Computed values

compound & symmetry & system & theory & remark & result & lab value \\
\hline
rock salt LaP & Fm$\bar{3}$m, no. 225 & - & HSE06 & - & volume per atom 27.7 Å^3/atom & volume = 27.18 Å³/atom (diffraction) \\
Mn$_{2}$VF$_{6}$ & P$\bar{3}$1m, no. 162 & - & r²SCAN+U & - & rigidity modulus 34 GPa; elastic modulus 90 GPa & - \\
Ir$_{2}$O$_{3}$F & R$\bar{3}$m, no. 166 & - & r²SCAN & the magnetic order is undecided & largest atomic magnetic moment 0.20 Bohr magnetons; μ_0M_s 0.07 T; absolute spin polarisation at the Fermi level 11 %; magnetic energy difference ΔE = E$_{other}$ − E$_{FM}$ (lowest-energy other order) 0.0 meV per magnetic atom & - \\
Ca$_{2}$YFe$_{6}$P$_{6}$ & I4/mmm, no. 139 & - & r²SCAN & - & E$_{form}$ -0.79 eV per atom & - \\
BiRuTaO$_{7}$ & P2$_{1}$/c, no. 14 & - & r²SCAN+rVV10 & - & net magnetic moment μ 0.00 Bohr magnetons per atom & - \\
Mn2CrO6 & P42/mnm & - & r²SCAN+U & - & volume per atom 9.3 Å^3/atom & - \\
Fe$_{3}$CoSb$_{4}$ & P2/m, no. 10 & - & r²SCAN & - & volume per atom 18.1 Å^3/atom & - \\
HfZr4C4 & I4/m & no spin & r²SCAN & - & density ρ 7.55 g/cc; cohesive energy of the solid 7.56 eV per atom; total DOS at the Fermi energy 0.237 per eV per atom & - \\
MgZnNiPtS4 & Pmm2 & - & r²SCAN+rVV10 & - & volume per atom 18.9 Å^3/atom & - \\
Te3S5 & P-1 & - & r²SCAN+rVV10 & - & volume per atom 30.0 Å^3/atom & - \\
MnGeO$_{3}$ & P6$_{3}$/mmc, no. 194 & - & r²SCAN & - & bulk elastic modulus 173 GPa & - \\
LuYMgSnO$_{6}$ & P2$_{1}$, no. 4 & - & r²SCAN & - & density ρ 7.09 g/cc; ΔE vs. competing phases 41 meV atom⁻¹; cohesive energy of the solid 6.13 eV per atom & - \\
BiRu$_{2}$O$_{5}$ & P2/m, no. 10 & - & r²SCAN+rVV10 & - & E$_{form}$ -1.13 eV per atom & - \\
Fe$_{3}$SnSi & P$\bar{6}$m2, no. 187 & - & r²SCAN & - & density ρ 7.20 g/cc; ΔE vs. competing phases 166 meV atom⁻¹; cohesive energy of the solid 4.39 eV per atom; total DOS at the Fermi energy 0.49 per eV per atom & - \\
CoNi$_{7}$ & Im$\bar{3}$m, no. 229 & double counting: fixed, bands: r2scan, kelvin: 600 & r²SCAN+DMFT at 600 K with a fixed double counting, paramagnetic & - & paramagnetic DMFT band gap 0.0 eV; DMFT long-time local moment along one axis in the paramagnetic state, maximum over sites 1.26 Bohr magnetons; largest instantaneous local magnetic moment along one axis from DMFT 1.71 Bohr magnetons & - \\
VMoO$_{5}$ & Cc, no. 9 & - & r²SCAN+U & - & maximum altermagnetic spin splitting 0.07 eV; mean altermagnetic band splitting 0.019 eV; energy of the lowest non-altermagnetic order relative to the lowest altermagnetic order 0.2 meV per magnetic atom & - \\